Heusler FeCo2Ga by r2SCAN meta-GGA -> average volume per atom 11 Å³ per atom; vs experiment: volume = 11.80 Å³/atom (diffraction)
orthorhombic LiGe2As3 (#44) by PET-MAD-S 1.6 (machine-learned potential) -> average volume per atom 23 Å³ per atom